[PET-OMat-S (machine-learned potential)] CuTiNS (R-3m, no. 166), pressure: 16 GPa: mean atomic volume = 11.8 Å^3/atom
[SevenNet-0 (machine-learned potential)] V3Ru2 (P4/mmm, no. 123), (110)-plane biaxial strain: +1%: mean atomic volume = 13.7 Å^3/atom
[MACE-MPA-0 (machine-learned potential)] Gd2C (R-3m, no. 166): mean atomic volume = 23.7 Å^3/atom
[DFT (PBEsol)] TlNiAlF6 (P312, no. 149), (0001)-plane biaxial strain: +2.4%: mean atomic volume = 15.6 Å^3/atom
[r2SCAN meta-GGA] Co3In2B2 (Cmmm, no. 65) (remark: doubtful): mean atomic volume = 11.9 Å^3/atom
[r2SCAN meta-GGA] V3Se (I-42m), +1.5% uniaxial strain along [001]: mean atomic volume = 13.7 Å^3/atom
[SevenNet-l3i5+D3(BJ) (machine-learned potential)] C10H5F5Fe (P2_1/m, no. 11): mean atomic volume = 10.1 Å^3/atom [measured: volume 10.81 Å³/atom (100 K, diffraction)]
[PET-OMat-S (machine-learned potential)] L21 ZrCo2Sn: mean atomic volume = 15.6 Å^3/atom [measured: volume 15.13 Å³/atom (diffraction)]